| compound | symmetry | case | measured | theory | remark | result |
|---|---|---|---|---|---|---|
| Au2AgTe4 | No. 15 | neutral native gold interstitial, simulation box of 28 atoms | - | r²SCAN+D3(BJ) | - | average DOS within approximately ±0.4 eV of the Fermi level 0.371 states/eV per atom |
| Hf5SSe9 | No. 156 | neutral antisite selenium on the sulfur sublattice, simulation box of 60 atoms | - | r²SCAN+D3(BJ) | - | mean outward relaxation of the nearest neighbours around the defect 0.035 Å; largest displacement of a host atom 0.043 Å |
| YLu3S4Te2 | No. 5 | - | - | PET-OMat-S (machine-learned potential) | - | mean atomic volume 29 A^3/atom |
| SrMgAg2Zn2 | No. 164 | (11-20) slab, film 9.0 angstroms in thickness | - | PBEsol | - | calculated band gap 0.0 eV |
| Pt3Ni4Ge4 | P3m1 | Fe substituting for Pt (14-fold site), 1 in 9 | - | r²SCAN | doubtful | substitution energy 0.7 eV |
| CaAuZn2 | No. 63 | (010) slab, film 9.9 angstroms in thickness | - | PBEsol | - | E_vac − E_F 2.9 eV |
| HfZrSe2Te2 | P-3m1 | neutral Te-on-Se antisite (next to 3 Hf), 48-atom cell, from the pure elements | - | optB88-vdW | doubtful: it includes the strain energy of another functional's geometry | defect formation enthalpy ΔH_f 0.9 eV |
| Ta2WMoS8 | No. 44 | bromine-on-sulfur substitution (site 4 of 4), 1 out of 16 | - | vdW-DF2 | - | average DOS within approximately ±0.4 eV of the Fermi level 0.501 states/eV per atom |
| TaTiMoAl8Ni | P3m1 | - | - | N12-SX | - | average DOS within approximately ±0.4 eV of the Fermi level 0.254 states/eV per atom |
| K2In3 | No. 139 | - | - | r²SCANh+SOC | - | calculated band gap 0.7 eV |
| IrRh4Cu2 | No. 44 | - | - | r²SCAN | - | average DOS within approximately ±0.4 eV of the Fermi level 1.156 states/eV per atom |
| Hf4GeC2Bi | No. 187 | (11-20) slab, film 5.0 angstroms in thickness | - | PBEsol | - | E_vac − E_F 3.7 eV |
| Pb3SeTe2 | No. 59 | (010) slab, film 9.5 angstroms in thickness | - | HSE06 | - | calculated lowest direct bandgap 1.338 eV |
| In7GaSe4S4 | P1 | - | - | optB88-vdW | - | calculated widest gap in the density of states around E_F 0.628 eV; calculated gap between the highest occupied and lowest unoccupied levels 0.628 eV |
| Sc6IrAg5 | Immm | neutral Ag-on-Sc antisite (next to 7 Ag, 1 Ir and 6 Sc), 24-atom cell, from the pure elements | - | r²SCAN | - | defect formation enthalpy ΔH_f 0.8 eV |
| Sc3Zn4Al2 | No. 12 | (001) slab, film 7.3 angstroms in thickness | - | PBEsol | - | E_vac − E_F 3.9 eV |
| TiW2NbO8 | No. 44 | (010) slab, film 6.9 angstroms in thickness | - | r²SCAN | - | surface energy per unit area 1.1 J/m² |
| Mn2ZnC | R3m | (11-20) surface, 5.6 Å film | - | PBEsol+DMFT | - | calculated band gap 0.0 eV |
| NbPdSi | Pnma | (110) surface, 9.7 Å film | - | HISS | - | calculated band gap 0.0 eV |
| V3Cr2Ru | No. 123 | (110) slab, film 6.2 angstroms in thickness | - | HSE06 | - | average DOS within approximately ±0.2 eV of the Fermi level 0.700 states/eV per atom |
| CaSiN2 | No. 122 | neutral calcium vacancy, simulation box of 64 atoms | undoped CaSiN2 (Pbca): optical gap 4.5 eV (at an unstated temperature, by diffuse reflectance) | PBEsol | - | calculated widest gap in the density of states around E_F 3.908 eV; calculated gap between the highest occupied and lowest unoccupied levels 0.000 eV |
| inverse spinel Mg2TiO4 | No. 74 | phosphorus-on-oxygen substitution (next to 3 Mg and 1 Ti), 1 out of 16 | - | PBEsol+U | - | total spin moment m_s of the cell 0.999 μB; highest spin moment of any atom 0.317 μB |
| Ca2VMnO7 | No. 8 | neutral oxygen vacancy (site 5 of 5), simulation box of 33 atoms | - | HSE06 | - | calculated widest gap in the density of states around E_F 2.838 eV; calculated gap between the highest occupied and lowest unoccupied levels 2.838 eV; total spin moment m_s of the cell 8 μB; highest spin moment of any atom 2.492 μB |
| Fe15GaGe4 | No. 123 | - | - | r²SCAN | - | formation energy -0.1 eV atom⁻¹ |